According to DFT-HSE06, the (100) surface of HfVGa (space group P4/nmm) (9.2 Å film) (remark: doubtful: it includes the strain energy of another functional's geometry) has a surface energy σ of 2.4 J/m2.
According to DFT-r2SCAN, the (110) CdSiN2 surface (space group I-42d) (6.7 Å thin film) has a surface energy σ of 2.0 J/m2.
At the DFT-HSE06 level, Co2PdPtNi8 (space group C2/m) shows a D(E) averaged from about 0.4 eV below to about 0.4 eV above E_F of 0.264 states/eV per atom, a spin polarization around the Fermi energy of -25.17 % and a largest local spin magnetic moment μ_spin of 2.312 Bohr magnetons.
According to SevenNet-0+D3(BJ) (machine-learned potential), Rb3Te2Se (space group P3) (remark: doubtful: it relaxed to a cell whose proportions differ from the given one's by over 8%) has a S-wave velocity of the polycrystalline material of 1.574 km/s and a Debye temperature from elastic wave velocities of 150.8 K.
At the r2SCAN+rVV10 level, Ti3SiCN (space group P-3m1) shows a D(E) averaged from about 0.4 eV below to about 0.4 eV above E_F of 0.322 states/eV per atom.
According to DFT-PBEsol, ScInW2O8 (space group P-3m1) has an optical absorption threshold at 10 per micron of 4.096 eV, a reflectance at 589 nm of 13.92 %, a refractive index n (λ = 589 nm) of 2.190, an extinction coefficient k at 589 nm of 0.000, a refractive index n (λ = 193 nm) of 1.842 and an extinction coefficient k at 193 nm of 1.274.
At the DFT-PBEsol level, Sr3Ga2O6 (space group I4/mmm) shows a hole effective mass (harmonic mean over directions) of 1.074 m_0, a VRH shear modulus G of 57.00 GPa, a VRH-averaged elastic modulus E of 148.0 GPa, an elastic stiffness c11 of 179.1 GPa and an elastic stiffness c12 of 136.5 GPa.
According to PET-OMat-S (machine-learned potential), Pt10PbGeP2 (space group I4/mmm) (remark: doubtful: the cell and its end members may not have kept one structure) has a mixing energy relative to Pt5PbP and Pt5GeP in the P4/mmm structure of 10.85 meV/atom.
According to r2SCAN+D4, the (110) Ga3N2P surface (space group Cmc21) (10.2 Å thin film) has an ionization energy of 6.0 eV.
According to DFT-r2SCAN, a neutral Al vacancy (site 2 of 3) in Sr2Zn3InAl4 (space group P-4m2) (30-atom cell, from the pure elements) has a defect formation energy of 1.5 eV.
According to DFT-HSE06, MgCd2Se3 (space group Imm2) has a calculated width of the largest electronic gap close to E_F of 2.214 eV and a calculated occupied-unoccupied gap of 2.214 eV.
According to B3LYP, ordered Li2Sn0.5Si0.5S3 (space group P1) (remark: doubtful: it includes the strain energy of another functional's geometry) has a mixing energy relative to Li2SiS3 and Li2SnS3 in the Cc structure of 3.267 meV/atom.
According to DFT-HSE06, the (100) BaGa surface (space group I4/mmm) (11.0 Å thin film) has a workfunction of 3.1 eV.
According to DFT-HSE06, the (001) surface of Bi2O2Se (space group C2/c) (11.5 Å film) has a calculated band-gap energy of 2.6 eV.
At the r2SCAN+D3(BJ) level, a neutral tin vacancy in 2H-SnS2 (space group P-3m1) (27-atom supercell) shows a total spin magnetic moment of the cell of 4.001 Bohr magnetons and a largest local spin magnetic moment μ_spin of 0.399 Bohr magnetons.
According to optB88-vdW, a (010)-oriented film of OsTe2 (roughly 13 angstroms thick) has an ionization energy of 4.9 eV.
According to DFT-PBEsol, neutral antisite titanium on the aluminum sublattice (11-fold site) in TiIrAl5 (space group P4/mmm) (28-atom supercell) has a D(E) averaged from about 0.4 eV below to about 0.4 eV above E_F of 0.463 states/eV per atom.
According to DFT-PBEsol, manganese at the cobalt position (14-fold site) in ordered Hf2.5Zr0.5Co2 (space group P4/mmm) (substitution level 1/16) has a D(E) averaged from about 0.4 eV below to about 0.4 eV above E_F of 0.953 states/eV per atom, a spin polarization around the Fermi energy of -0.20 % and a largest local spin magnetic moment μ_spin of 0.678 Bohr magnetons.
Measurements on ZnMoO4 (P2/c) find an optical gap of 3.17 eV (at an unstated temperature, by optical absorption, on a powder of microcrystals). According to DFT-PBEsol, germanium at the oxygen position (2-fold site) in wolframite-type ZnMoO4 (6.25% Ge substitution) (remark: doubtful) has a calculated width of the largest electronic gap close to E_F of 0.862 eV.
According to DFT-PBEsol, gold at the palladium position in TaPd (space group P4/nmm) (substitution level 1/16) has a D(E) averaged from about 0.4 eV below to about 0.4 eV above E_F of 0.634 states/eV per atom.
At the HISS level, a (100)-oriented film of CaCo2Si2 (about 10 Å thick, with palladium in place of the outermost cobalt) shows a calculated band-gap energy of 0.0 eV.
At the TASK level, the (100) Cd2ZnSeTe2 surface (space group I-4m2) (11.0 Å thin film) shows an electron affinity χ of 3.1 eV.
At the PET-OMat-S (machine-learned potential) level, the (101) SrNi2Ge2 surface (space group I4/mmm) (11.5 Å thin film) shows a surface energy σ of 0.9 J/m2.
At the DFT-HSE06 level, the (11-20) NaAcTe2 surface (space group R-3m) (9.4 Å thin film) shows a calculated band-gap energy of 2.4 eV.
At the rev-vdW-DF2 level, neutral antisite iridium on the titanium sublattice in CaTi2IrO8 (space group Cmmm) (24-atom host supercell, chemical potentials taken from the elemental phases) (remark: doubtful: it includes the strain energy of another functional's geometry) shows a defect formation energy of 6.7 eV.
At the r2SCAN+D3(BJ) level, a two-dimensional structure of TiP2O6F2 (space group P-3) (2L) shows a cleaving energy of 0.2 J/m2.
At the DFT (LDA) level, the (110) chalcopyrite ZnSiSb2 surface (8.5 Å thin film) (remark: doubtful: the gap is so narrow that the bands may be crossed or inverted) shows a calculated minimum direct band gap of 0.481 eV.
As measured, bulk SrCuSF (P4/nmm) has a band gap of 3.1 eV. At the r2SCAN+D4 level, the (100) SrCuSF surface (space group P4/nmm) (5.8 Å thin film) shows a calculated minimum direct band gap of 1.532 eV.
At the r2SCAN+D3(BJ) level, phosphorus at the sulfur position (site 2 of 3) in ordered WS1.5Se0.5 (space group P1) (substitution level 1/18) shows a lattice parameter a of 5.564 Å, a lattice parameter b of 6.422 Å, a cell parameter along the c axis of 6.472 Å, a mean dopant-site bond length (CN = 3) of 2.422 Å and a volumetric strain based on volume per atom of -0.865 %.
At the DFT-r2SCAN level, La5ZrZn6Sn6 (space group P-31m) (mid pair) shows a D(E) averaged from about 0.4 eV below to about 0.4 eV above E_F of 0.371 states/eV per atom and a pair association energy (negative favors association) of -0.308 eV.
According to DFT-r2SCAN, Ta2CoAl3 (space group P63/mmc) (remark: without LO-TO splitting) has a maximum zone-center phonon frequency (no LO-TO splitting) of 556 cm^-1.
At the DFT-HSE06 level, Nb substituting for Hf (site 2 of 2) in Hf2Zr2WC5 (space group R3m) (1 in 6) (remark: doubtful: the cells may differ in a second way, such as a distortion that only some of them made, so their differences needn't come from the stated change) shows a D(E) averaged from about 0.4 eV below to about 0.4 eV above E_F of 0.118 states/eV per atom.